First-principles data

* HfSnSe$_2$Te$_2$, sheet: r²SCAN calculated bandgap 0.0 eV
* magnesium tungsten oxide (MgWO$_4$) (space group #141): r²SCAN volume per atom 13 Å3/atom [experiment: MgWO4 (P2/c): volume 10.98 Å³/atom (diffraction)]
* 1T-NbSe2 (space group P-3m1), -2% biaxial strain in the (0001) plane: rev-vdW-DF2 lowest ω$_{opt}$(Γ) (< 0 if imaginary) 145.5 cm-1
* ordered Co$_2$Ge$_{0.5}$Si$_{0.5}$ (space group #26), without spin polarization: r²SCAN N(E) within ~0.4 eV of E$_F$ 0.931 states/eV per atom
* galena (lead sulphide): GGA-PBE volume per atom 27 Å3/atom [experiment: volume 26.15 Å³/atom (diffraction)]
* Al2AsSb (space group P3m1), -1% uniaxial strain along [1-100]: LDA average Poisson strain 0.255 %
* zinc blende zirconium monocarbide (space group #216): WC (remark: doubtful: it includes the strain energy of another functional's geometry) E − E$_{rocksalt}$ 691.4 meV/atom
* cubic Laves phase MgZn$_2$, initial structure: Fd-3m: GGA-PBE (remark: doubtful: it includes the strain energy of another functional's geometry) heat of formation -0.1 eV/atom [experiment: MgZn2 (P63/mmc): formation enthalpy -41.4 kJ/mol (298 K, acid solution calorimetry)]
* Mg$_6$ZnO$_7$ (space group #166), uniaxially strained by +0.8% along [0001]: GGA-PBE calculated smallest direct gap 3.266 eV
* Pt3Pd5 (space group Cmm2), +1% biaxial strain in the (001) plane: GGA-PBEsol volume per atom 15 Å3/atom
* V$_3$Rh$_2$PtGa$_3$ (space group #189): GGA-PBE maximum local spin moment 0.000 Bohr magnetons
* ordered In$_{0.5}$Al$_{0.5}$Sb (space group #115): LDA calculated bandgap 0.6 eV